Simulation summary

crystal & symmetry & case & experiment & theory & remark & theoretical energy band gap [eV] \\
\hline
hexagonal AgCo$_{2}$Cu & P$\bar{6}$m2, no. 187 & - & - & DFT (PBEsol) & - & 0.00 \\
aluminium chloride (AlCl3) & - & atomically thin sheet, under an in-plane biaxial strain of -1% & - & HSE06@PBE & - & 7.09 \\
trigonal MoS$_{2}$Se$_{2}$W & P3m1, no. 156 & -4.5% biaxial strain in the (0001) plane & MoS2Se2W (alloy, P63/mmc): optical gap = 1.74 eV (nanostructure, UV-Vis absorbance) & HSE06 hybrid DFT & - & 1.35 \\
tetragonal HfO$_{4}$Ti & P$\bar{4}$2$_{1}$m, no. 113 & - & HfO4Ti (orthorhombic, Pbcn): optical gap = 3.42 eV (film, annealed, indirect allowed transition, XPS Hf:Ti 0.38:0.62, optical absorption) & r2SCAN meta-GGA & - & 2.75 \\
rhombohedral FeO$_{6}$RuTi$_{2}$ & R3, no. 146 & at 4.5 GPa & - & DFT (PBEsol) & - & 0.57 \\
Ga8PAs7 & Cm & +5.4% shear strain between [001] and [010] & - & DFT (PBE) & - & 0.16 \\
trigonal As$_{2}$Cd$_{2}$Sr & P$\bar{3}$m1, no. 164 & -2.4% biaxial strain in the (0001) plane & - & r2SCAN+D3(BJ) & - & 0.77 \\
SnSi5 & C2/m & - & - & DFT-LDA & doubtful: the gap is so narrow that the bands may be crossed or inverted & 0.05 \\
monoclinic Ge$_{5}$P$_{8}$Si & Pm, no. 6 & - & - & HSE06 hybrid DFT & - & 0.39 \\
SrMg2Bi2 & P-3m1 & -1.2% uniaxial strain along [11-20] & - & PBE0@PBE & - & 1.75 \\
Mo7CrN8 & Pmm2 & - & - & DFT (PBEsol) & - & 0.00 \\
cubic Ge$_{7}$Si & P$\bar{4}$3m, no. 215 & -1% biaxial strain in the (001) plane & - & B3PW91 & doubtful: the step to a band edge, which was taken from another method's bands, may not hold here & 1.08 \\
rhombohedral Al$_{2}$PSb & R3m, no. 160 & at 4 GPa & - & HSE06 hybrid DFT & - & 0.94 \\
monoclinic LaLuO$_{6}$Y$_{2}$ & Pm, no. 6 & -1% uniaxial strain along [010] & - & HSE06 hybrid DFT & - & 5.42 \\
rhombohedral Li$_{2}$NbS$_{6}$Ta & R3, no. 146 & -1% biaxial strain in the (0001) plane & - & DFT (PBE) & - & 0.83 \\
Ru2WVO8 & Cmmm & - & - & r2SCAN+rVV10 & - & 0.00 \\
tetragonal C$_{2}$TiZr & P4/mmm, no. 123 & on the lattice of HfZrC2 & - & DFT (PBE) & - & 0.00 \\
Be3InPSb2 & P-6m2 & - & - & DFT (PBEsol) & - & 0.00 \\
hexagonal CdHgS$_{2}$ & P6$_{3}$mc, no. 186 & on the lattice of HgZnS2 & - & r2SCAN+D3(BJ) & - & 0.82 \\
monoclinic F$_{5}$OPb$_{2}$ & C2/m, no. 12 & on the lattice of Sn2OF5 & - & DFT-LDA & - & 0.73 \\
InSc5N6 & Cm & - & - & mBJ & - & 2.11 \\
cubic Ni$_{4}$ZnZr & F$\bar{4}$3m, no. 216 & - & - & vdW-DF-cx & - & 0.00 \\
Cu3Au-type Pt$_{3}$Ti & - & on the lattice of TiAl3 & - & TPSS & - & 0.00 \\
monoclinic AsGa$_{2}$In$_{2}$N$_{3}$ & Pm, no. 6 & - & - & DFT (PBE) & - & 0.00 \\
monoclinic Ga$_{3}$In$_{5}$S$_{3}$Se$_{5}$ & Pm, no. 6 & +2% biaxial strain in the (001) plane & - & HSE06@PBE & - & 0.98 \\
hexagonal GeSb$_{4}$Te$_{7}$ & P$\bar{3}$m1, no. 164 & +2% biaxial strain in the (0001) plane, other dimensions held & GeSb4Te7 (amorphous): optical gap = 0.5 eV (film, optical transmission) & r2SCAN+rVV10 & - & 0.27 \\
tetragonal BaCuO$_{4}$Zr & I4mm, no. 107 & at 8 GPa & - & r2SCAN meta-GGA & - & 0.00 \\
monoclinic O$_{5}$Sr$_{2}$W & C2/m, no. 12 & - & O5Sr2W (Pna21): band gap = 4.0 eV (powder, UV-vis diffuse reflectance) & HSE06@PBE & - & 4.48 \\
hexagonal FeNdNi$_{4}$ & P$\bar{6}$m2, no. 187 & -1.2% uniaxial strain along [0001] & - & DFT (PBEsol) & - & 0.00 \\
Sn2S3Se & - & sheet & - & DFT (PBEsol) & - & 1.06 \\
rhombohedral CdN$_{2}$Si & R3m, no. 160 & - & - & r2SCAN+rVV10 & - & 0.00 \\
NbW3Si4 & Pmm2 & - & - & DFT (PBEsol) & - & 0.00 \\